Calculated properties

formula, space group, case, theory, result, lab value
Th6ScNi3, P63mc, -, LDA, theoretical density 11.42 g/cm^3; density of states at the Fermi energy 1.09 per eV per atom, -
BiB3O6, C2, -, r2SCAN with spin-orbit coupling, "CBM Rashba splitting parameter calculated with r²SCAN 0.58 eV Å; proportion of conduction band edge spin polarization along one axis, r2SCAN meta-GGA 49 %; r²SCAN-calculated overall uniaxial share of spin polarisation at the conduction band edge 49 %; valence-band-edge valley splitting calculated with r²SCAN 0.000 meV", -
Mn2O(BO3), P21/c, -, r2SCAN+U, magnetization M 0.00 Bohr magnetons per atom, -
Fe3Pd, P4/mmm, -, r²SCAN, maximum local magnetic moment 3.15 μ_B; saturation magnetic polarisation J_s 2.07 T; abs(P(E_F)) 53 %; E(lowest non-FM order) − E(FM) 139 meV per magnetic atom, -
NaAgSe, "P4/nmm, no. 129", -, HSE06, calculated E_gap 1.26 eV, -
TlSbTe2, R-3m, -, HSE06, calculated smallest direct gap 0.42 eV, -
TiSi2O6, "I4/mmm, no. 139", -, GGA-PBE, theoretical density 1.60 g/cm^3; ΔE vs. competing phases 22 meV/atom; cohesive energy E_c 6.54 eV/atom, -
defect stannite zinc indium selenide, -, -, HSE06, calculated E_gap 1.81 eV, "ZnIn2Se4 (I-42m): band gap 1.82 eV (film, 293 K, optical absorption)"
rhombohedral lead zirconate, "R3c, no. 161", -, GGA-PBE, ΔH_f -2.47 eV/atom, -
FeSeS, "P21/c, no. 14", non-spin-polarized, r²SCAN, ΔH_f -0.33 eV/atom, -
ordered Mg0.5Zn0.5S, "Pna21, no. 33", -, r2SCANh, magnetization M 0.00 Bohr magnetons per atom, -
Cu2(PO4)Cl, P21/c, -, r²SCAN, "V_avg (vs. Li, lower cutoff 1.5 V) 3.22 V; specific capacity for lithium down to 1.5 V 416 mAh/g; ΔV/V (Li half-cell, discharged to 1.5 V) 23 %; share of the capacity that could be charge-compensated by complete reduction of copper 100 %", -
V2NiB2H, "P4/mbm, no. 127", -, r²SCAN, modulus of rigidity 178 GPa; elastic modulus (E) 438 GPa, -
K2MgMo2O8·2H2O, P-1, -, G0W0 with the Bethe-Salpeter equation (from r2SCAN), calculated E_g^opt (G0W0+BSE) 4.66 eV; lowest zero-momentum exciton energy E_X (G0W0/BSE) 4.72 eV; calculated electron–hole binding energy counted in the optical gap E_opt 2.80 eV, -
ilmenite sodium antimonate, -, -, r²SCAN, magnetization M 0.00 Bohr magnetons per atom, -
NaLaReH7, "P-421m, no. 113", -, GGA-PBEsol, theoretical density 5.28 g/cm^3, -
Hg3Te2Se, "Cc, no. 9", -, "a Pourbaix diagram (r2SCAN+rVV10, with tabulated energies of ions and oxides)", "worst-case fractional loss of atoms except O and H by dissolution or volatilisation at pH 1 for potentials from −0.7 to 0.7 V 67 %; volume ratio of oxygen-containing solid products to the parent phase at its least stable potential between −0.7 and 0.7 V at pH 1 0.0; max. ΔG_pbx (pH 1, −0.7 to 0.7 V) 0.38 eV/atom", -
HfTi2NbGe, "I4/mmm, no. 139", -, r²SCAN, ΔH_f -0.42 eV/atom, -
Ge4AsPS4, "C2/m, no. 12", -, r2SCAN+rVV10, ΔH_f -0.21 eV/atom, -
CsCeCuS3, "Cmcm, no. 63", -, GGA-PBE, calculated E_gap 0.72 eV, -
Bi2CuO4 (copper bismuth oxide), "P21/c, no. 14", -, r²SCAN, maximum local magnetic moment 0.62 μ_B; saturation magnetic polarisation J_s 0.00 T; E(lowest non-FM order) − E(FM) -18.6 meV per magnetic atom, "Bi2CuO4 (P4/ncc): ordered moment 0.63 μB (for Cu, very low temperature)"
CaLu2O4, "Fd-3m, no. 227", "gap: HSE06, wavelength: 589, thickness: 500", "r2SCAN with independent particles and HSE06's gap, at 589 nm", sub-direct-gap refractive index n(589 nm) 1.89; birefringence Δn at 589 nm for a photon energy below the direct gap 0.000, -
MnPtI6, "R-3, no. 148", -, r2SCAN+U+rVV10, ΔH_f -0.33 eV/atom, -
NaCa7, "Im-3m, no. 229", -, r²SCAN, magnetization M 0.00 Bohr magnetons per atom, -
PbFCl-type calcium hydride bromide, -, -, G0W0 with the Bethe-Salpeter equation (from r2SCAN), lowest zero-momentum exciton energy E_X (G0W0/BSE) 6.25 eV; calculated electron–hole binding energy counted in the optical gap E_opt 0.50 eV, -
NbB2 (niobium diboride), "P63/mmc, no. 194", -, r²SCAN, maximum local magnetic moment 0.27 μ_B; saturation magnetic polarisation J_s 0.26 T; abs(P(E_F)) 42 %; E(lowest non-FM order) − E(FM) 3 meV per magnetic atom, -
CuGaBr4, "P-42c, no. 112", -, HSE06, calculated smallest direct gap 3.11 eV, -
Fe3GaS6, "P1, no. 1", -, HSE06, calculated E_gap 1.99 eV, -
strontium bromapatite (Sr5(PO4)3Br), -, -, PBE0, bandgap calculated with the PBE0 hybrid functional 7.43 eV, -
KInS2, "I4/mcm, no. 140", -, HSEsol, volume 24.7 Å³ per atom, KInS2 (C2/c): volume 27.91 Å³/atom (diffraction)
FeO(OH), Pca21, -, r2SCAN+U, volume 8.3 Å³ per atom, FeO(OH) (Cmc21): volume 9.32 Å³/atom (diffraction)
LiFe6PdN2, "Cm, no. 8", -, r²SCAN, magnetization M 1.68 Bohr magnetons per atom, -